hexagonal gallium arsenide [No. 186], at the lattice parameters of InAs / GGA-PBEsol / bulk modulus 23 GPa [expt.: unstrained GaAs (cubic, F-43m): bulk modulus = 75 GPa]
LiCaGaAs2 [P3m1] / SevenNet-l3i5+D3(BJ) (machine-learned potential) / bulk modulus 48 GPa
tetragonal AlCoRuTa [No. 99] / PET-OMat-S (machine-learned potential) / bulk modulus 200 GPa
rhombohedral K4P2Pb [No. 166] / GGA-PBEsol / bulk modulus 16 GPa
cubic Se3TeZn4 [No. 215] / r²SCAN / bulk modulus 61 GPa
anti-K2NiF4-type Ca4OSb2 / PET-OMAD-S (machine-learned potential) / bulk modulus 51 GPa
cubic AlIr [No. 221], at the lattice parameters of NiAl / PET-OMAD-S (machine-learned potential) / bulk modulus 426 GPa
tetragonal CdO4Zn3 [No. 121] / MACE-MPA-0 (machine-learned potential) / bulk modulus 117 GPa
CsCl-type RuTi / GGA-PBEsol / bulk modulus 235 GPa
rock-salt NbC [Fm-3m] / optB88-vdW / bulk modulus 295 GPa [expt.: bulk modulus = 307 GPa (initial value from lattice parameter compression, shock-based marker pressure scale, high-pressure X-ray diffraction)]
orthorhombic barium sulfate [No. 63] / GGA-PBEsol / bulk modulus 49 GPa [expt.: BaSO4 (Pnma): bulk modulus = 58 GPa]
cubic BSc3Sn [No. 221], at the lattice parameters of Sc3BPb / GGA-PBE / bulk modulus 77 GPa
rhombohedral Ca3O5Zn2 [No. 166] / MACE-MPA-0 (machine-learned potential) / bulk modulus 128 GPa
beta-copper(I) bromide / GGA-PBE / bulk modulus 43 GPa [expt.: CuBr (F-43m): bulk modulus = 36.6 GPa (powder, high-pressure neutron diffraction)]
Nb4AsP3 [C2] / PET-OMat-S (machine-learned potential) / bulk modulus 178 GPa
Cd2GaTaAs4 [Pmm2] / r²SCAN / bulk modulus 62 GPa